v2-sregTM predicts that LaGaAsBi (C2221) (at 1.5 GPa) has a N(E) within ~0.2 eV of EF of 0.077 states/eV per atom.
BEEF-vdW gives Cs2NaSbBr6 (Fm-3m, no. 225) a bulk modulus B0 of 15 GPa.
When Bi (R-3m) is measured, the bulk modulus is 31.3 GPa (cast). PBEsol predicts that simple cubic Bi (Pm-3m) has a bulk modulus B0 of 54 GPa.
r2SCAN gives the copper germanide Cu3Ge (P63/mmc, no. 194) a N(E) within ~0.2 eV of EF of 0.250 states/eV per atom.
PBEsol gives the Zr-V-W compound ZrVW (Imma, no. 74) (+1.2% uniaxial deformation along [001]) a volume per atom of 17.1 Å3/atom.
HSE06 gives the Ni-Ag-Sn compound Ni3AgSn3 (Cm, no. 8) a calculated energy gap of 0.00 eV.
MACE-MPA-0 (machine-learned potential) predicts that the Hf-Nb-Al compound Hf2NbAl (Cmcm, no. 63) has a minimum optical phonon frequency ω_min at the Γ point (imaginary modes negative) of 67.92 cm^-1.
AM05 gives the cesium aluminum sulfide CsAlS2 (C2/c, no. 15) a formation enthalpy of -1.28 eV/atom.
M06-HF predicts that GaSCl (R3m, no. 160) has a calculated minimum vertical band gap of 9.750 eV.
As measured, BaF2 (Fm-3m) at ambient pressure has a volume of 19.86 Å³/atom (diffraction). LDA predicts that hexagonal BaF2 (at 12 GPa) has a volume per atom of 13.9 Å3/atom.
HSE06 gives a sheet of silver fluoride AgF (+1% in-plane biaxial strain) a calculated energy gap of 1.75 eV.
r2SCAN predicts that CsUO3Br (P21/m) (+2% uniaxial strain along [010]) has a minimum optical phonon frequency ω_min at the Γ point (imaginary modes negative) of 26.23 cm^-1, a direction-averaged optical dielectric constant of 3.420 and an isotropically averaged refractive index n(λ → ∞) of 1.849.
HSE06 gives CsAuMnTe2 (Cmme) (spins 120° spiral) a calculated energy gap of 2.22 eV.
LDA predicts that the Ir-Pd compound Ir7Pd2 (P-62m, no. 189) has a N(E) within ~0.2 eV of EF of 1.309 states/eV per atom.
As measured, MnPt3 (Cu3Au type, Pm-3m) has an ordered moment of 3.6 μB (for Mn, 77 K, neutron diffraction and magnetization). PBEsol predicts that the Mn-Pt compound MnPt3 (P63/mmc, no. 194) (remark: doubtful) has a N(E) within ~0.2 eV of EF of 1.006 states/eV per atom and a maximum local spin moment of 3.753 μ_B.
PET-OMat-S (machine-learned potential) gives the yttrium scandium indium nitride Y2ScInN (P4/mmm, no. 123) a bulk modulus B0 of 90 GPa.